With DFT-r2SCAN, we obtain for a sheet of PbBrI an average electron effective mass of 0.32 m0.

With rev-vdW-DF2, we obtain for ordered Sn0.5Ge0.5S (space group Cc) a harmonic average of the effective mass of holes over crystal directions of 0.424 m0 and a configurational energy (Pmn21 ordering taken as zero) of -5.230 meV/atom.

With DFT-r2SCAN, we obtain for Cs2SiCl2F4 (space group I4/mmm) (+1% biaxial strain in the (110) plane, other dimensions held) an average electron effective mass of 0.51 m0.

With DFT-PBEsol, we obtain for Li2O (space group Pn-3m) (remark: without LO-TO splitting) a highest-frequency Γ mode without LO–TO splitting of 754 cm-1. In the lab, Li2O (antifluorite, Fm-3m) shows a highest zone-centre phonon of 520 cm⁻¹ (powder, Raman spectroscopy).

With DFT-PBE, we obtain for ordered Zr0.5Hf0.5O2 (space group P-4m2) a calculated energy band gap of 4.30 eV.

With DFT-PBE, we obtain for fluorite-type CoSi2 (+1% uniaxial strain along [111], other dimensions held) a lowest ω_opt(Γ) (< 0 if imaginary) of 314.7 cm-1.

Calculations on LiVBr4 (space group I41md) with DFT-r2SCAN yield a net magnetization of 0.33 μ_B/atom.

With DFT-PBEsol, we obtain for LaBa2SbO6 (space group C2/m) (at 12 GPa) a cell volume per atom of 14.8 Å³ per atom.

Calculations on ordered ZnS0.75Se0.25 (space group P3m1) (+1.5% biaxial strain in the (0001) plane, other dimensions held) with HSE06@PBE yield a calculated energy band gap of 2.65 eV.

Calculations on HfZrS3Se (space group P3m1) (+3.6% biaxial strain in the (0001) plane) with DFT-PBE yield a calculated energy band gap of 0.77 eV.

With SevenNet-0+D3(BJ) (machine-learned potential), we obtain for HfSSe (space group P3m1) a bulk elastic modulus of 45 GPa.

With BLYP, we obtain for PtCu5Al2 (space group R-3m) (at 4 GPa) a DOS within ~0.2 eV of EF of 0.253 states/eV per atom.